DFT results

| Compound | Symmetry | Case | Method | Remark | Result | lab value |
|---|---|---|---|---|---|---|
| monoclinic CHf4N3 | C2/c | - | optB88-vdW | - | density of states within about 0.4 eV of the Fermi level 0.267 states/eV per atom | - |
| tetragonal O9Pb2SnTi3 | P4/mmm | at 4 GPa | DFT (r2SCAN) | - | lattice constant a 3.907 Å; lattice constant c 11.72 Å; density 7.617 g/cm³; mean distance to the nearest neighbour 2.112 Å; shortest distance from Ti to its first shell of neighbours 1.940 Å; longest distance from Ti to its first shell of neighbours 1.961 Å | - |
| Na2Li2TiS2O2 | C2/m | - | SCAN | - | calculated smallest direct gap 0.450 eV | - |
| orthorhombic TaW7 | Immm | - | AM05 | doubtful: it includes the strain energy of another functional's geometry | energy of formation -0.04 eV per atom | - |
| tetragonal NbO5V | P4/nmm | - | hybrid DFT (HSE06) | - | calculated smallest direct gap 3.133 eV | - |
| CdI2-type HfSe2 | - | +1.5% uniaxial strain along [1-100] | rev-vdW-DF2 | - | volume 25.1 Å³ per atom | - |
| H4SnNCl3 | R3 | - | DFT (PBEsol) | - | energy of formation -0.81 eV per atom | - |
| CsCoS2 | R3m | on the lattice of CsIrS2 | DFT (PBEsol) | - | elastic Debye temperature 301.7 K | - |
| trigonal Se4TaTi | P-3m1 | - | HSE06+D3(BJ) | - | density of states within about 0.2 eV of the Fermi level 0.315 states/eV per atom | - |
| orthorhombic GeSe | - | +0.75% uniaxial strain along [010] | r²SCAN+rVV10 | - | lattice constant a 11.00 Å; lattice constant b 3.832 Å; lattice constant c 4.501 Å; density 5.305 g/cm³; mean distance to the nearest neighbour 2.553 Å; shortest distance from Se to its first shell of neighbours 2.553 Å | GeSe (Pnma): a = 10.842, b = 3.839, c = 4.395 Å (295 K, powder XRD, on the paper's own axes); unstrained GeSe (orthorhombic, Pnma): density = 5.52 g/cm³ |
| rhombohedral ordered Ge1.5Si1.5N4 | R3 | +0.75% biaxial strain in the (0001) plane | DFT (PBEsol) | - | volume 10.6 Å³ per atom | - |
| Nb2B3 | Cmcm | - | PBEsol+DMFT | - | calculated band gap 0.00 eV | - |